Simulation summary

Calculations on Y2Ni2Au (Cmmm) with PET-OMat-S (machine-learned potential) yield an average volume per atom of 19.3 A^3/atom. With DFT (PBEsol), we obtain for LiCuAl2Se2S2 (P-4) (2 + 2 superlattice) an average volume per atom of 20.4 A^3/atom. Calculations on the rhenium aluminum gallium silicide Re2AlGaSi2 (P2_1/m, #11) ((2,2) superlattice) with DFT (PBEsol) yield an average volume per atom of 13.6 A^3/atom. With DFT (PBEsol), we obtain for NbPtSi (Pnma) an average volume per atom of 15.0 A^3/atom. In the lab, it shows a volume of 15.00 Å³/atom (diffraction). Calculations on 1T-tantalum disulphide (P-3m1, #164) with DFT-LDA yield an average volume per atom of 17.7 A^3/atom. As measured, TaS2 (Fmm2) has a volume of 35.06 Å³/atom (diffraction). Calculations on the magnesium cadmium carbide MgCdC3 (P2/m, #10) ((1,1) superlattice) with DFT-LDA yield an average volume per atom of 11.6 A^3/atom. Calculations on Au (Im-3m) with TPSS yield an average volume per atom of 17.5 A^3/atom. Measurements on Au (Fm-3m) find a volume of 16.88 Å³/atom (293 K, diffraction). Calculations on Ni2Pd2GeSi (P4/mmm) (2 + 2 superlattice) with DFT (PBEsol) yield an average volume per atom of 14.1 A^3/atom. Calculations on Fe3CoPt2 (P2/m) with DFT (PBEsol) yield an average volume per atom of 12.6 A^3/atom. With SevenNet-0 (machine-learned potential), we obtain for cubic Laves phase TiCo2 an average volume per atom of 12.3 A^3/atom. Experimentally, it has a volume of 12.55 Å³/atom (diffraction). With DFT (PBEsol), we obtain for the Ca-Cu-Sn compound CaCu2Sn2 (C2/m, #12) an average volume per atom of 20.7 A^3/atom. Calculations on scheelite-type CaMoO4 (I41/a) with DFT (PBEsol) yield an average volume per atom of 12.8 A^3/atom. Experimentally, CaMoO4 (I41/a) has a volume of 12.98 Å³/atom (diffraction). Calculations on SrNiRuSiGe (P-4m2, #115) ((2,2) superlattice) with r2SCAN meta-GGA yield an average volume per atom of 18.0 A^3/atom. Calculations on the Zn-Ga-Mg compound Zn2GaMg (C2/m, #12) with MACE-MPA-0 (machine-learned potential) yield an average volume per atom of 17.5 A^3/atom. With PET-MAD-S 1.6 (machine-learned potential), we obtain for the hafnium zirconium ruthenium nitride HfZrRu2N4 (P2/m, #10) an average volume per atom of 10.6 A^3/atom. With HSE06 hybrid DFT, we obtain for the potassium scandium oxide KScO2 (P6_3/mmc, #194) an average volume per atom of 13.7 A^3/atom. With r2SCAN meta-GGA, we obtain for the Ni-Al compound Ni2Al (I4/mcm, #140) an average volume per atom of 11.9 A^3/atom. With MACE-MPA-0 (machine-learned potential), we obtain for the Ba-Ca-Au-Ga compound BaCaAu6Ga2 (P4mm, #99) ((2,2) superlattice) (remark: doubtful: it relaxed to a cell whose proportions differ from the given one's by over 8%) an average volume per atom of 23.2 A^3/atom. Calculations on the V-Ga-Ni compound V6GaNi (P-4m2, #115) ((2,2) superlattice) with r2SCAN meta-GGA yield an average volume per atom of 13.0 A^3/atom. With SOGGA, we obtain for the Nb-Ru-Co-Al compound NbRuCoAl (F-43m, #216) an average volume per atom of 13.6 A^3/atom. With MACE-MPA-0 (machine-learned potential), we obtain for Ru2CoNi2Al3 (R3m) an average volume per atom of 12.6 A^3/atom. With DFT (PBEsol), we obtain for the Hf-Au compound Hf3Au (P4/mmm, #123) an average volume per atom of 20.0 A^3/atom. With OFR2, we obtain for PtSiGe (P4/nmm, #129) ((1,1) superlattice) an average volume per atom of 17.0 A^3/atom. Calculations on Cu2C2N2SeS (Pm, #6) ((3,3) superlattice) with r2SCAN meta-GGA yield an average volume per atom of 18.2 A^3/atom. With DFT (PBEsol), we obtain for the V-Pd-Ir compound VPdIr4 (C2/m, #12) an average volume per atom of 13.9 A^3/atom. With EAM (force field), we obtain for the Pt-Au-Ag compound PtAuAg2 (R-3m, #166) ((1,1) superlattice) an average volume per atom of 16.1 A^3/atom. Calculations on In3Ga3As2Sb4 (C222) (2 + 2 superlattice) with MACE-MPA-0 (machine-learned potential) yield an average volume per atom of 24.6 A^3/atom. With r2SCAN meta-GGA, we obtain for ScIr2Ge (I4/mmm) an average volume per atom of 15.2 A^3/atom. With HSE06 hybrid DFT, we obtain for the tantalum niobium telluride Ta3Nb3Te2 (R-3, #148) ((2,2) superlattice) an average volume per atom of 18.1 A^3/atom. Calculations on the calcium uranium silicide CaUSi4 (I-4m2, #119) ((1,1) superlattice) with r2SCAN meta-GGA (remark: doubtful: it relaxed to a cell whose proportions differ from the given one's by over 8%) yield an average volume per atom of 19.6 A^3/atom. With r2SCAN meta-GGA, we obtain for tetragonal iron disilicide an average volume per atom of 12.2 A^3/atom. Measurements on it find a volume of 12.47 Å³/atom (diffraction). With DFT (PBEsol), we obtain for KRbTiCl5 (Pmmm) (1 + 1 superlattice) an average volume per atom of 28.9 A^3/atom.